Computed values

Formula; Space group; System; measured; Functional; Remark; Calculated band gap [eV]
Sn2S3Se; Pmc21; ε_[010] = -2%, uniaxial; -; HSE06@PBE; -; 1.43
tetragonal HfO2; -; -; HfO2 (monoclinic, P21/c): band gap 5.7 eV; revPBE; -; 4.62
Ru2GeSi; P21; ε_[010] = -0.75%, uniaxial; unstrained RuSi0.5Ge0.5 (alloy, P213): band gap 0.2 eV (electrical transport); HSE06@PBE; doubtful: the k-points may have missed a band edge, or a crossing of bands; 0.27
Sn3S2Se; C2/m; ε_[001] = +1%, uniaxial; -; HSE06@PBE; -; 0.57
AuInTe2; P3m1; -; -; revPBE; -; 0.00
Pd2GeSi; Pmm2; -; -; DFT-PBE; -; 0.00
BaPbZr2O6; P4/mmm; -; -; HSE06@PBE; -; 4.76
Bi2STe2; R3m; -; Bi2STe2 (R-3m): band gap 0.22 eV (polycrystal, from the Seebeck coefficient against temperature); HSE06@PBE; -; 0.97
Cd4S3Se; P3m1; at 8 GPa; -; WC+SOC; -; 0.70
O'3-NaMnO2; -; -; -; DFT-PBE; not the ground state; 1.04
CTiO4; F-43m; -; -; DFT-PBE; -; 3.41
Y3GaN4; R-3m; -; -; DFT-r2SCAN; -; 1.10
Rb4Si2GeCS2; Cm; +2.4% uniaxial strain along [100], other dimensions held; -; HSE06@PBE; -; 1.55
WS2; P63/mmc; -; band gap 1.35 eV (indirect, bulk); HSE06@PBE; -; 1.35
TaW2SnSe3S5; P3m1; (0001) in-plane biaxial strain of +2.4%, no out-of-plane cell relaxation; -; PBE+D3(BJ); -; 0.00
ZrSi5N8; Pm; -; -; HSE06@PBE; -; 4.10